open-framework Si (Si24) (space group #63), -0.8% uniaxial strain along [001] by r2SCANh → computed E_g (direct) 1.204 eV; vs observed: unstrained Si (Cmcm): smallest direct gap = 1.39 eV (powder, optical absorption edge)
rhombohedral In3GaAl3P7 (space group #160), -1% biaxial strain in the (0001) plane by HSE06 → computed E_g (direct) 2.115 eV, energy relative to the unstrained structure 2.589 meV per atom, average in-plane normal stress (+ tensile, − compressive) -1.804 GPa
orthorhombic Si2CN4 (space group #41), +0.5% uniaxial strain along [010] by r2SCAN+rVV10 → computed E_g (direct) 4.915 eV
cubic NaScRuH6 (space group #216) by HSE06 → computed E_g (direct) 4.012 eV
rhombohedral Cd5Hg3Se6Te2 (space group #160) by HSE06 → computed E_g (direct) 0.173 eV
trigonal MgCd2SSe2 (space group #156) by HSE06 → computed E_g (direct) 1.776 eV
orthorhombic PbH3Cl (space group #36) by TASK → computed E_g (direct) 5.277 eV
triclinic C6H10Cl4N4Pd (space group #2), on the lattice of C6H10Cl4N4Ni by HSE06+D3 → computed E_g (direct) 3.613 eV
tetragonal B2Sc3N4P (space group #119) by rMS-RPBEl → computed E_g (direct) 0.626 eV
C8O4Te2 (space group Pnnm), +2% biaxial strain in the (001) plane by rVV10 → computed E_g (direct) 0.668 eV
Al4CO4 (space group Cmc21), +2% biaxial strain in the (001) plane by GW (G0W0 from PBEsol) → computed E_g (direct) 5.656 eV
monoclinic MgCd2Zn3Te6 (space group #8), -0.75% biaxial strain in the (010) plane by vdW-DF-C09 → computed E_g (direct) 1.033 eV
orthorhombic Al5As4Sb (space group #44), +3.6% biaxial strain in the (001) plane by r2SCAN → computed E_g (direct) 1.313 eV
trigonal Mg2CdZnO4 (space group #156), +2.4% biaxial strain in the (0001) plane by HISS → computed E_g (direct) 3.042 eV, hole conductivity effective mass (directional harmonic mean) 1.256 m_e
trigonal W3S2Se2Te2 (space group #156), -3% biaxial strain in the (0001) plane, other dimensions held by vdW-DF-cx (remark: doubtful: the gap is so narrow that the bands may be crossed or inverted) → computed E_g (direct) 0.593 eV
monoclinic Sr3MoO6 (space group #12) by GW (G0W0 from r2SCAN) → computed E_g (direct) 4.141 eV
rhombohedral LiYTi2O6 (space group #146), -0.5% uniaxial strain along [11-20] by PBEsol → computed E_g (direct) 3.204 eV
triclinic C10H6F6N2O2 (space group #2) by TASK → computed E_g (direct) 3.700 eV
hexagonal SiHBr3 (space group #173), at 8 GPa by HSE06+D3 → computed E_g (direct) 5.230 eV
triclinic C7H8O2S (space group #2) by DD-r2SCANH+SOC → computed E_g (direct) 5.389 eV
monoclinic FePSe (space group #14), +1.5% uniaxial strain along [001], other dimensions held by HSE06 → computed E_g (direct) 1.324 eV, hole conductivity effective mass (directional harmonic mean) 1.213 m_e, energy relative to the unstrained structure 3.587 meV per atom, σ (uniaxial, tension positive) 5.493 GPa
rhombohedral Ba2BiI (space group #166) by r2SCAN+rVV10 → computed E_g (direct) 1.143 eV
orthorhombic KAu2PSe4 (space group #23) by HSEsol → computed E_g (direct) 1.753 eV, hole conductivity effective mass (directional harmonic mean) 0.510 m_e
cubic K3AsS4 (space group #217) by v2-sregTM → computed E_g (direct) 2.373 eV
hexagonal BaCuSb (space group #194) by HSE06 → computed E_g (direct) 0.644 eV
C4H10O (space group P1), at 3 GPa by HSE06+D3(BJ) → computed E_g (direct) 8.072 eV
orthorhombic BaSrAl4Se4Te4 (space group #21) by PBEsol → computed E_g (direct) 2.447 eV
Bi2O2Se (space group I4/mmm), +0.75% shear strain between [001] and [100] by HSE06 → computed E_g (direct) 2.184 eV, energy relative to the unstrained structure 0.041 meV per atom, τ 0.083 GPa
monoclinic C9H6CrO3 (space group #11) by HSE06+D3 → computed E_g (direct) 4.358 eV
BaSr3O3 (space group Imm2), +1% biaxial strain in the (001) plane, other dimensions held by PBE0 → computed E_g (direct) 1.175 eV
Ba5BiSbO2 (space group Cm) by optB88-vdW → computed E_g (direct) 1.233 eV
GaS (space group Pnnm) by HSE06 → computed E_g (direct) 3.235 eV, hole conductivity effective mass (directional harmonic mean) 0.655 m_e; vs observed: GaS (P63/mmc): smallest direct gap = 3.05 eV